First-principles data

At the r²SCAN+rVV10 level, W₃S₇ [Pmmn, #59] shows a magnetic moment per atom of 0.00 μ_B/atom. At the r²SCAN+rVV10 level, FeIn₂O₄(OH) [P3m1, #156] shows a magnetization allowing for noncollinear spins of 0.00 T and a net magnetization per magnetic atom after relaxation of the spin directions of 0.00 μB. At the r²SCAN+rVV10 level, ErZrSbO₅ [P2₁/c, #14] shows a calculated density of 7.04 g/cm^3 and an energy relative to the most stable decomposition products of 23 meV/atom. According to vdW-DF-cx, NbCo₂ [Immm, #71] has a maximum local magnetic moment of 0.91 μB, a magnetization of 0.49 T, an absolute spin polarisation at the Fermi level of 41 % and an energy of the lowest non-ferromagnetic order relative to the ferromagnetic state of 30 meV per magnetic atom. According to a learned potential, on a structure that the potential relaxed and DFT didn't, Li3WO5H [P1] has a V_MLIP (MLIP-relaxed geometry, not DFT-relaxed) of 9.08 Å^3/atom, a formation energy from a machine-learning potential on its own relaxed structure without DFT relaxation of -2.186 eV/atom and a ΔE_MLIP vs. competing phases (MLIP-relaxed, not DFT-relaxed) of 34 meV/atom. At the a learned potential, quasi-harmonic to first order, on a structure that the potential relaxed and DFT didn't level, β-Ge₃N₄ shows a direction-averaged linear CTE at 300 K (MLIP) of 1.3 10⁻⁶/K, an average linear CTE (300–1000 K, MLIP) of 2.6 10⁻⁶/K, a Grüneisen parameter γ at 300 K (MLIP) of 0.36, a (∂P/∂T)_V at 300 K from a machine-learned interatomic potential of 0.79 MPa/K, a MLIP-predicted coefficient of thermal expansion α_a at 300 K of 1.0 10⁻⁶/K and a MLIP-predicted axial thermal expansion coefficient α_b at 300 K of 1.0 10⁻⁶/K. At the r2SCAN meta-GGA level, Co2Ni3In [P3m1] shows a V/N of 12.7 Å^3/atom. According to r2SCAN meta-GGA, AgTiNbO₅ [Cm, #8] has a calculated electronic band gap of 1.94 eV. According to r2SCAN meta-GGA, La₄GdO₇ [Cm, #8] has an E_f of -3.54 eV/atom. At the r2SCAN meta-GGA level, BaGa3SbO5 [C2] shows a V/N of 16.2 Å^3/atom. According to r²SCAN+rVV10, InSbTe [R3̄m, #166] has a magnetic moment per atom of 0.00 μ_B/atom. According to r²SCAN+rVV10, Mg₂Ti(CN₂)N₂ [I4̄m2, #119] has a magnetic moment per atom of 0.00 μ_B/atom. At the r²SCAN+U level, BaNi2HfO6 [Cm] shows a magnetic moment per atom of 0.03 μ_B/atom. According to DFT (PBEsol), NiGa [P2₁3, #198] has a V/N of 12.2 Å^3/atom. Experiment gives NiGa (Pm-3m) a volume of 12.09 Å³/atom (diffraction). At the r2SCAN meta-GGA level, the (112) surface of K₂Ag₄CdF₁₆ [P422, #89] shows an ionization potential of 8.70 eV. According to r²SCAN+rVV10, Cr₄Sb₂P₃ [Pmn2₁, #31] has a magnetic moment per atom of 0.34 μ_B/atom.